With DFT-HSE06, we obtain for BaTm₂CuO₅ in #62 (geometry optimized at the HSE06-D3 level) an electronic permittivity of 4.20.
When YMnO3 (P63cm) is measured, the ordered moment is 3.5 μB (hexagonal YMnO3 type, for Mn, neutron diffraction). Calculations on YMnO₃ in #185 with vdW-DF2 yield a spin moment of Mn of 3.08 μB.
Experimentally, BaSe (Fm-3m) has a zone-centre LO phonon of 156 cm⁻¹. With DFT-PBEsol, we obtain for rock salt BaSe in #225 a highest phonon at Γ with LO-TO splitting of 169 cm⁻¹ and a LO phonon at Γ of 169 cm⁻¹.
Measurements on CuBr (F-43m) find an electronic permittivity of 4.08 (zincblende). With r2SCAN+D3, we obtain for γ-CuBr an electronic permittivity of 5.12.
In the lab, Si2ON2 (Cmc21) shows a volume of 11.82 Å³/atom (diffraction). Calculations on Si2ON2 in Cmc21 with DFT-PBEsol yield a volume of 12.0 Å³/atom.
When GeS2 (P21/c) is measured, a = 6.695, b = 16.037, c = 11.423 Å (monoclinic layered, single crystal, 300 K, single-crystal X-ray diffraction, on the paper's own axes). Calculations on beta-GeS2 in P21/c with AM05 (remark: it relaxed far from the starting structure) yield a lattice constant a of 6.803 Å, a lattice constant b of 16.420 Å, a lattice constant c of 17.632 Å and a cell angle β of 91.69 degrees.
When CsSmCdSe3 (Cmcm) is measured, the volume is 31.66 Å³/atom (153 K, diffraction). With LAK, we obtain for CsSmCdSe₃ in #63 a volume of 34.0 Å³/atom.
In the lab, NaI (Fm-3m) shows a bulk modulus of 16.1 GPa (295 K, average of room-temperature measurements in Landolt-Börnstein). Calculations on NaI in #225 with vdW-DF3-opt2 yield a bulk modulus of 18 GPa.
As measured, CeRh3 (Pm-3m) has a volume of 16.28 Å³/atom (diffraction). Calculations on CeRh3 in Pm-3m with DFT-r2SCAN yield a volume of 16.4 Å³/atom.
Calculations on inverse Heusler Fe₂CoSi with DFT-r2SCAN yield a cohesive energy of 5.00 eV per atom.
Calculations on beta-K₂CrO₄ with HSEsol yield a theoretical band gap of 4.68 eV.
Calculations on cubic BAs with RPBE yield a static dielectric constant of 10.0.